Computed values

| formula | space group | system | method | remark | highest phonon wavenumber at q = 0 (without LO–TO splitting) [cm-1] | measured |
|---|---|---|---|---|---|---|
| cuprite Cu₂O | - | biaxial ε∥ = -1.2%, (110) plane | DFT-PBEsol | without LO-TO splitting | 663 | unstrained Cu2O (cuprite, Pn-3m): highest zone-centre phonon 605 cm⁻¹ (single crystal, infrared reflectance with Kramers-Kronig transformation) |
| Co₄NaSb₁₂ | Im3̄, cubic | - | PET-OMat-S (machine-learned potential) | without LO-TO splitting | 240 | - |
| Nb₂HfC₃ | C2/m, monoclinic | - | SevenNet-l3i5 (machine-learned potential) | without LO-TO splitting | 678 | - |
| Ca₂NF | P3̄m1, trigonal | - | PET-MAD-S 1.6+D3(BJ) (machine-learned potential) | without LO-TO splitting | 540 | - |
| VTi₃Si₂Ge₂ | Pmmm, orthorhombic | P = 8 GPa | PET-OMAD-S (machine-learned potential) | without LO-TO splitting | 381 | - |
| ordered Mo₀.₅W₀.₅Te₂ | - | free-standing 2D crystal, -0.75% in-plane biaxial strain | DFT (LDA) | without LO-TO splitting | 293 | - |
| In₃GaAs₂Bi₂ | R3m, rhombohedral | - | PET-OMAD-S (machine-learned potential) | without LO-TO splitting | 206 | - |
| ordered Al₀.₂₅In₀.₇₅P | P4̄3m, cubic | - | DFT (LDA) | without LO-TO splitting | 401 | - |
| ZnSr₂N₂ | I4/mmm, tetragonal | biaxial ε∥ = -1%, (001) plane | PET-MAD-S 1.6 (machine-learned potential) | without LO-TO splitting | 676 | - |
| Ti₂PbSrO₆ | Pmm2, orthorhombic | biaxial ε∥ = +1.6%, (100) plane | DFT-PBEsol | without LO-TO splitting | 674 | - |
| Al₂O₃ | R3m, rhombohedral | biaxial ε∥ = -1%, (0001) plane | PET-OMAD-S (machine-learned potential) | without LO-TO splitting | 909 | unstrained Al2O3 (corundum, R-3c): highest zone-centre phonon 751 cm⁻¹ (ceramic, Raman backscattering) |
| Cd2STe | P-4m2 | +1.5% biaxial strain in the (110) plane, other dimensions held | DFT-PBE | without LO-TO splitting | 209 | - |
| rocksalt NiH | - | - | DFT-PBE | without LO-TO splitting | 525 | - |
| AlSc₂N₃ | Cm, monoclinic | - | MACE-MPA-0 (machine-learned potential) | without LO-TO splitting | 644 | - |
| ordered Mg₀.₅Zn₀.₅O | R3̄m, rhombohedral | - | PBE+D3 | doubtful; without LO-TO splitting | 531 | - |
| Ca₃AsSb | Pmm2, orthorhombic | biaxial ε∥ = +2%, (001) plane | DFT-PBE | without LO-TO splitting | 233 | - |
| NbSr₂LaO₆ | P4/mmm, tetragonal | - | SevenNet-0 (machine-learned potential) | without LO-TO splitting | 744 | - |
| ZnHgSeTe | R3m, rhombohedral | - | SevenNet-l3i5 (machine-learned potential) | without LO-TO splitting | 161 | - |
| ZnMgPbN₂ | P2/c, monoclinic | - | DFT-PBE | without LO-TO splitting | 498 | - |
| BiPrSe₂Cl₂ | P4mm, tetragonal | - | SevenNet-0+D3(BJ) (machine-learned potential) | without LO-TO splitting | 253 | - |
| beta-tridymite SiO2 | P63/mmc | +0.8% uniaxial strain along [0001] | RPBE | without LO-TO splitting | 1191 | unstrained SiO2 (rutile (stishovite), P42/mnm): highest zone-centre phonon 967 cm⁻¹ (Raman scattering) |
| WVO₅ | Amm2, orthorhombic | - | CHGNet 0.3.0 (machine-learned potential) | without LO-TO splitting | 761 | - |
| BiAg₃ | Pm3̄m, cubic | - | PET-OMAD-S (machine-learned potential) | without LO-TO splitting | 126 | - |
| ZrSiC₂ | P6₃mc, hexagonal | - | DFT-PBE | without LO-TO splitting | 784 | - |